BaZrN2 (P4/nmm): calculated and measured properties

Band gap. Calculations give 2.07 eV with HSE06, 0.97 eV with LDA, 2.02 eV with GW (G0W0@r²SCAN), 1.06 eV with vdW-DF-cx, 1.73 eV with sX-LDA, 2.06 eV with DD-PBE0, 1.45 eV with SCAN, 1.96 eV with an optimally tuned hybrid with spin-orbit coupling, 2.31 eV with DD-RSH-CAM with spin-orbit coupling, 1.08 eV with PBE, 1.47 eV with r2SCAN, 1.10 eV with optB88-vdW, 0.93 eV with PBEsol and 0.98 eV with LDA (VWN). In the lab it is 1.97 eV (polycrystal, optical absorption edge).

Lattice constant c. Calculations give 8.405 Å with HSE06 and 8.402 Å with r2SCAN. Measurements give 8.392 Å (powder, diffraction).

Direct gap. Calculations give 2.03 eV with GW (G0W0@r²SCAN), 1.45 eV with SCAN, 2.06 eV with DD-PBE0, 1.46 eV with rSCAN, 2.60 eV with B3LYP, 2.07 eV with HSE06, 1.14 eV with optPBE-vdW, 2.25 eV with DD-r²SCANH, 2.63 eV with QSGW with the vertex, 0.94 eV with PBEsol, 1.23 eV with BLYP, 0.97 eV with LDA, 1.67 eV with MGGAC and 1.47 eV with r2SCAN. Experiment gives 1.99 eV (smallest direct gap, 298 K, diffuse reflectance).

Lattice constant a. Calculations give 4.17 Å with r2SCAN and 4.15 Å with HSE06. Experiment gives 4.161 Å (powder, diffraction).